DFT results

formula; space group; system; theory; remark; result; measured
hexagonal Li6CS; No. 187; +1.5% biaxial strain in the (0001) plane; PBEsol; -; "density 1.413 g/cm³; strain normal to the (0001) plane -0.158 %"; -
ZnSnO3; R32; at 5 GPa; PBE0@PBE; -; computed smallest direct gap 3.975 eV; ZnSnO3 (R-3) at ambient pressure: optical gap = 3.7 eV (at an unstated temperature, by optical absorption)
trigonal In2YAlN4; No. 156; +1.5% biaxial strain in the (0001) plane; PET-OMAD-S (machine-learned potential); -; "energy relative to the unstrained cell 4.250 meV/atom; mean in-plane stress, positive in tension 3.007 GPa"; -
trigonal Mg2ZnO3; No. 164; +0.8% uniaxial strain along [1-100]; PBE; -; mean electron effective mass 0.30 electron masses; -
monoclinic HfGeSi2O8; No. 5; -; PBEsol; -; computed band gap 4.54 eV; -
elpasolite Cs2NaBiF6; No. 225; -; MACE-MPA-0 (machine-learned potential); without LO-TO splitting; highest zone-center phonon frequency 425 cm⁻¹; -
ordered W0.5Mo0.5Se2; -; atomically thin sheet, +3% biaxial strain in its plane; RPBE; -; electron affinity 3.89 eV; -
gamma-GaSe; R3m; +1% biaxial strain in the (0001) plane; r2SCAN+D3(BJ); -; strain normal to the (0001) plane -0.694 %; -